Cu4Zr2Se3S3 (Cm), -1.5% biaxial strain in the (001) plane / MN15 / theoretical band gap 2.66 eV
RhPSe (P2_13, No. 198), at 10 GPa / PET-OMat-S (machine-learned potential) / lowest optical phonon at the zone centre (negative if imaginary) 142.9 cm⁻¹
TaW3 (Immm, No. 71) / GGA-PBEsol / bulk modulus 294 GPa
CsK4ClI4 (Immm) / MACE-MPA-0 (machine-learned potential) / transverse speed of sound in a polycrystal 1.359 km/s / elastic Debye temperature 126.2 K
hafnium germanate (I4_1/amd, No. 141) / GGA-PBEsol / elastic Debye temperature 513.0 K
Li2SiSe3 (Cc, No. 9) / DFT-LDA (remark: doubtful: it includes the strain energy of another functional's geometry) / formation energy -0.86 eV/atom
PbCdSn2Se4 (Pmmm) / AM05 / lowest optical phonon at the zone centre (negative if imaginary) -31.67 cm⁻¹
tetragonal SrHfO3 (I4/mcm), +0.75% biaxial strain in the (110) plane / optB88-vdW / volume 13.9 Å³/atom
LiScIrSb (F-43m, No. 216) / MACE-MPA-0 (machine-learned potential) / longitudinal speed of sound in a polycrystal 5.196 km/s / transverse speed of sound in a polycrystal 2.743 km/s / elastic Debye temperature 357.2 K
Al4BNAs4 (R3m, No. 160), on the lattice of Al4BNP4 / r²SCAN / theoretical smallest direct gap 0.198 eV
GaBNSb (P3m1, No. 156), +3.6% biaxial strain in the (0001) plane, other dimensions held / GGA-PBEsol / resistivity from phonons at 300 K (in the basal plane) 45.20 μΩ cm / resistivity from phonons at 300 K (along c) 119.1 μΩ cm / electron-phonon coupling constant λ 0.400 / electrons' mean free path at 300 K 7.211 nm
Zr3STe3Se2 (P1) / rVV10 / density 5.436 g/cm³ / mean distance to the nearest neighbour 2.725 Å / lattice constant a 6.752 Å / lattice constant b 6.754 Å / lattice constant c 7.545 Å / mean distance from the Zr site to its 6 nearest neighbours 2.810 Å
InGa4P2As3 (R3m, No. 160), at 4 GPa / HSE / theoretical band gap 1.72 eV
Cd5SSe2Te2 (R3m) / GGA-PBEsol / lowest optical phonon at the zone centre (negative if imaginary) 36.75 cm⁻¹
RbAuO2 (Cmcm, No. 63) / PET-OMat-S (machine-learned potential) / volume 22.9 Å³/atom; vs experiment: volume = 20.89 Å³/atom (diffraction)
beta-molybdenum diboride (R-3m, No. 166), at 10 GPa / PET-MAD-S 1.6 (machine-learned potential) (remark: without LO-TO splitting) / highest zone-center phonon frequency 943 cm-1
luzonite (Cu3AsS4), +1% uniaxial strain along [100] / MACE-MPA-0 (machine-learned potential) (remark: without LO-TO splitting) / highest zone-center phonon frequency 287 cm-1
MgPdO3 (R-3, No. 148) / r²SCAN / formation energy -1.55 eV/atom
A7 antimony, -1.5% biaxial strain in the (10-10) plane / v2-sregTM / density of states within about 0.2 eV of the Fermi level 0.064 states/eV per atom
Sc2AlIn (Fm-3m, No. 225) / HSE (remark: without LO-TO splitting) / highest zone-center phonon frequency 248 cm-1
KLaIn2Br6 (R3, No. 146) / PET-OMat-S (machine-learned potential) / shear modulus (Hill average) 3.14 GPa / Young's modulus (Hill average) 8.60 GPa / elastic constant C11 17.31 GPa / elastic constant C12 12.01 GPa / elastic constant C13 8.45 GPa / elastic constant C33 11.66 GPa
MoRu (Pm-3m) / vdW-DF-cx / net magnetic moment 0.00 μB/atom
tetragonal scheelite bismuth orthovanadate (I4_1/a, No. 88), +2% uniaxial strain along [001] / GGA-PBEsol / energy relative to the unstrained cell 1.836 meV/atom / uniaxial stress, positive in tension 2.302 GPa
TaNbC2 (P-6m2) / MACE-MPA-0 (machine-learned potential) / shear modulus (Hill average) 77.41 GPa / Young's modulus (Hill average) 212.9 GPa / elastic constant C11 392.4 GPa / elastic constant C12 328.2 GPa / elastic constant C13 146.2 GPa / elastic constant C33 537.0 GPa
Ge2BiSbS5 (R3m, No. 160) / rVV10 / lowest optical phonon at the zone centre (negative if imaginary) 29.23 cm⁻¹
magnesium silicon arsenide (Pna2_1, No. 33) / GGA-PBEsol / volume 23.4 Å³/atom
Sn5Ge2Pb3 (Imm2) / HSE / density of states within about 0.2 eV of the Fermi level 0.148 states/eV per atom
LaFe2Ge2 (I4/mmm, No. 139), +0.8% uniaxial strain along [100] / r²SCAN (remark: without LO-TO splitting) / highest zone-center phonon frequency 316 cm-1
Mg5Cu3 (Cmmm, No. 65) / GGA-PBEsol / bulk modulus 62 GPa
Al3Rh3Ni2PdZn3 (Imm2, No. 44) / r²SCAN / formation energy -0.69 eV/atom
Ag2GeS3 (Cc, No. 9), +1% biaxial strain in the (010) plane / PET-OMAD-S (machine-learned potential) (remark: without LO-TO splitting) / highest zone-center phonon frequency 395 cm-1
NbRhSn (F-43m, No. 216), +1.5% uniaxial strain along [111], other dimensions held / r²SCAN / theoretical smallest direct gap 1.101 eV